First-principles data

W2GaC in P63/mmc, keeping the Cr2GaC lattice
functional: optB88-vdW
density of electronic states g(E) within roughly 0.2 eV on either side of the Fermi level: 0.458 states/eV per atom

Cs3SF in Pm-3m
functional: DSH
remark: doubtful: the result may have an error that comes from the set-up or the analysis
50th-percentile optical transition energy: 8.658 eV

C18H8B2N4O4 in P-1
functional: HSEsol
calculated VBM–CBM gap: 1.05 eV

C8H16N2O8S2 in P-1, -1.5% uniaxial strain parallel to [001]
functional: HISS
remark: doubtful
electron effective mass: 3.68 m0

Li7SbO6 in R3
functional: r2SCAN meta-GGA
crystallographic density Dx: 3.460 g/cm³
average distance from each atom to its closest neighbor: 1.911 Å
unit-cell parameter a: 5.528 Å
c: 14.49 Å
⟨d⟩ from the Sb site to its 6 NNs: 2.007 Å
expt.: a = 5.393, c = 15.084 Å (diffraction)

Sr2Pt6Sn in C2/m
functional: HSE06 hybrid DFT
calculated VBM–CBM gap: 0.00 eV

wurtzite indium(III) arsenide in P63mc, (10-10) in-plane biaxial strain of +1.6%
functional: SCAN+rVV10
ΔE vs. the undeformed cell: 3.965 meV/atom
avg. in-plane stress (+ = tension): 1.723 GPa

Rh2O3(II)-type Fe2O3 in Pbcn, -2.25% biaxial strain in the (100) plane
functional: DFT (PBEsol)
remark: doubtful
ΔE vs. the undeformed cell: 16.77 meV/atom
avg. in-plane stress (+ = tension): -14.74 GPa

C8H7BrO2Ru in P-1, at 2 gigapascals
functional: r2SCAN+D3(BJ)
remark: without LO-TO splitting
highest-frequency Γ mode without LO–TO splitting: 3297 cm^-1

NbTaCo3Ir in R3m
functional: MACE-MPA-0 (machine-learned potential)
G_Hill: 97.51 GPa
E_Hill: 261.3 GPa
C11: 411.8 GPa
C12: 207.4 GPa
C13: 206.6 GPa
C33: 385.7 GPa

Ti2Rh2Co2ZnAl in P4mm
functional: HSE03
remark: doubtful: it includes the strain energy of another functional's geometry
energy per atom referenced to the P-4m2 atomic arrangement: -152.9 meV/atom

Be2Si2P3Sb in C2
functional: r2SCAN meta-GGA
reciprocal of the direction-averaged inverse hole effective mass: 0.301 m0
G_Hill: 66.52 GPa
E_Hill: 159.3 GPa
ν_VRH: 0.197
vL (polycrystal): 7.359 km s⁻¹

CoNi2Cu3Sn6 in P3m1
functional: r2SCAN meta-GGA
volume per atom: 17.7 Å³ per atom

AgCuGa2Te3Se in P1, P1-ordered, unlike-pair fraction 50%
functional: HSE06 hybrid DFT
remark: doubtful: it includes the strain energy of another functional's geometry
energy per atom referenced to the P1-ordered phase with 67% unlike pairs: 48.17 meV/atom

Ti2MoSeTe5 in Cm
functional: PBEsol+DMFT
largest long-lived d-shell local moment in the paramagnetic state: 0.493 Bohr magnetons
largest instantaneous d-shell magnetic moment: 1.867 Bohr magnetons
ratio of the quasiparticle effective mass to the band mass: 1.230

dizirconium silicide (Zr2Si) in I4/mcm, +2.4% uniaxial strain parallel to [110]
functional: CHGNet 0.3.0 (machine-learned potential)
volume per atom: 19.7 Å³ per atom
expt.: unstrained Zr2Si (I4/mcm): volume = 19.29 Å³/atom (diffraction)

VAu2 in Immm
functional: r2SCAN meta-GGA
remark: not the ground state; doubtful: it relaxed to a cell whose proportions differ from the given one's by over 8%
magnetic moment: 0.74 μB/atom

PdSiSe3 in C2/m
functional: GW (G₀W₀@r2SCAN)
calculated minimum direct energy gap: 2.286 eV

palmierite-type strontium orthovanadate, (0001) in-plane biaxial strain of +1.5%
functional: DFT (PBEsol)
remark: doubtful
reciprocal of the direction-averaged inverse hole effective mass: 2.127 m0

Ag2CdSiSTe3 in Cm
functional: MS-PBEl
remark: doubtful
reciprocal of the direction-averaged inverse hole effective mass: 0.515 m0

BiAs2Te3 in P-3m1, +2.4% shear strain between [1-100] and [0001]
functional: SCAN+rVV10
ΔE vs. the undeformed cell: 1.966 meV/atom
shear stress: 0.989 GPa

ordered Ga0.25Al0.75Sb in P-43m
functional: DFT (PBEsol)
electron effective mass: 0.11 m0

cubic Na3SbSe4 in I-43m
functional: GW (G₀W₀@PBE)
calculated VBM–CBM gap: 2.04 eV

Sr2Pt4AgP3 in P-4m2
functional: DFT (PBEsol)
formation energy per atom: -0.73 eV atom⁻¹

TaNbZn4Tl2 in P4/mmm, (110) in-plane biaxial strain of +1%
functional: WC
calculated VBM–CBM gap: 0.00 eV

Ga4C3 in R-3m
functional: SevenNet-0 (machine-learned potential)
bulk modulus: 158 GPa

SrCu2O2 in I41/amd, (100) in-plane biaxial strain of +2%
functional: HSE06 hybrid DFT
calculated minimum direct energy gap: 3.227 eV
reciprocal of the direction-averaged inverse hole effective mass: 0.874 m0
ΔE vs. the undeformed cell: 5.627 meV/atom
avg. in-plane stress (+ = tension): 3.018 GPa
expt.: unstrained SrCu2O2 (I41/amd): band gap = 3.3 eV (298 K)

MgW2O6 in P-31m
functional: HSE06 hybrid DFT
calculated VBM–CBM gap: 0.00 eV

NbIrCuAl5 in P3m1
functional: DFT-LDA
remark: doubtful: it includes the strain energy of another functional's geometry
formation energy per atom: -0.37 eV atom⁻¹

WCr2PtP in P4/mmm
functional: WC
remark: doubtful: it includes the strain energy of another functional's geometry
formation energy per atom: 0.62 eV atom⁻¹

HNiS2 in Pmn21
functional: DFT-LDA
calculated VBM–CBM gap: 0.00 eV

V3Nb in Cmcm
functional: PET-OMat-S (machine-learned potential)
min. optical phonon freq. at Γ (imag. as negative): 115.1 cm^-1